## anti-NiAs-type NbN
r2SCAN results
pressure coefficient of the highest-frequency mode: 3.1 cm-1/GPa
Grüneisen parameter of the highest-frequency mode: 1.58
lowest Grüneisen parameter among modes from 50 cm-1 upward: 1.36
K0: 333 GPa
measured: NbN (hexagonal epsilon-NbN, P63/mmc): bulk modulus 373.3 GPa (ceramic, 300 K, ultrasonic interferometry)

## BeSnAsP (I212121)
r2SCAN results
pressure coefficient of the highest-frequency mode: 13.2 cm-1/GPa
Grüneisen parameter of the highest-frequency mode: 1.79
lowest Grüneisen parameter among modes from 50 cm-1 upward: -0.6
K0: 73 GPa

## CaY2S4 (Pnma)
r2SCAN results
pressure coefficient of the highest-frequency mode: 5.2 cm-1/GPa
Grüneisen parameter of the highest-frequency mode: 1.01
lowest Grüneisen parameter among modes from 50 cm-1 upward: -0.9
K0: 66 GPa

## BaMg2O3 (Immm)
r2SCAN results
pressure coefficient of the highest-frequency mode: 5.7 cm-1/GPa
Grüneisen parameter of the highest-frequency mode: 1.27
lowest Grüneisen parameter among modes from 50 cm-1 upward: 0.61
K0: 116 GPa

## Hf3Zn3C (Fd-3m)
r2SCAN results
pressure coefficient of the highest-frequency mode: 3.5 cm-1/GPa
Grüneisen parameter of the highest-frequency mode: 0.85
lowest Grüneisen parameter among modes from 50 cm-1 upward: 0.7
K0: 144 GPa

## MgAl10O16 (R3m)
r2SCAN results
pressure coefficient of the highest-frequency mode: 4.5 cm-1/GPa
Grüneisen parameter of the highest-frequency mode: 1.04
lowest Grüneisen parameter among modes from 50 cm-1 upward: 0.13
K0: 208 GPa

## beta-Nb2C
r2SCAN results
pressure coefficient of the highest-frequency mode: 3.6 cm-1/GPa
Grüneisen parameter of the highest-frequency mode: 1.39
lowest Grüneisen parameter among modes from 50 cm-1 upward: 0.75
K0: 250 GPa

## C15 NbCo2
r2SCAN results
pressure coefficient of the highest-frequency mode: 3.4 cm-1/GPa
Grüneisen parameter of the highest-frequency mode: 1.96
lowest Grüneisen parameter among modes from 50 cm-1 upward: 0.4
K0: 211 GPa